## Cu (Fm-3m), (111) surface, 6.2 Å film
PBEsol results
electron work function: 4.88 eV
measured: work function = 4.94 eV (fcc, single crystal, (111) face, photoemission)

## α-quartz SiO2(0001) surface, 9.2 Å film
HSEsol results
calculated minimum direct band gap: 5.229 eV
measured: bulk SiO2 (P42/mnm): optical gap = 8.75 eV (single crystal, 290 K, optical absorption threshold)

## Ag5AuIn2 (C222)
PBEsol results
density of states within about 0.4 eV of the Fermi energy: 0.285 states/eV per atom
alloy formation enthalpy from the I4/mmm parent compounds Au3In and Ag3In: -14.57 meV/atom

## ordered Ta0.5Nb0.5B(010) surface (#38), 8.2 Å film
PBEsol results
density of states within about 0.2 eV of the Fermi energy: 0.596 states/eV per atom

## 3R-TaS2
optB88-vdW results
volume per atom: 19.7 Å³ per atom
measured: TaS2 (Fmm2): volume = 35.06 Å³/atom (diffraction)

## Zr4CAs4 (#139)
PET-OMat-S (machine-learned potential) results
remark: without LO-TO splitting
highest-frequency Γ mode without LO–TO splitting: 322 1/cm

## AlGa2Nb3N8 (#6)
SevenNet-l3i5 (machine-learned potential) results
heat of formation: -0.68 eV per atom

## In4Se3S (P3m1), Zn substituting for In (site 4 of 4), 1 in 16
optB88-vdW results
remark: doubtful
M_tot per cell: 0.000 μB
largest on-site spin moment: 0.000 μB

## Li3Ga2 (#166)
r2SCAN results
mass density: 3.600 g/cm3

## TiNbC2(10-10) surface (#166), 4.5 Å film
PBE results
remark: doubtful: it includes the strain energy of another functional's geometry
specific surface energy: 3.92 J/m²

## In2CTe(11-20) surface (#160), 3.9 Å film
PBEsol results
calculated bandgap energy: 1.11 eV

## MnP-type PdSi(001) surface, 6.2 Å film
WC results
specific surface energy: 1.87 J/m²

## ZnSnCTe (R3m), (11-20) surface, 7.6 Å film
WC results
E_vac − E_CBM: 4.34 eV

## β-K2SO4-type Ba2SiO4, neutral O vacancy (site 1 of 3), 28-atom cell, from the pure elements
BLYP+D3 results
remark: doubtful: it includes the strain energy of another functional's geometry
defect formation enthalpy ΔHf: 5.95 eV

## HfSSe (Cm), sheet, 1 layer
PET-MAD-S 1.6+D3(BJ) (machine-learned potential) results
cleavage energy Ecl: 0.33 J/m²

## CdHgTe2 (P3m1), (11-20) surface, 9.2 Å film
PET-MAD-S 1.6 (machine-learned potential) results
specific surface energy: 0.21 J/m²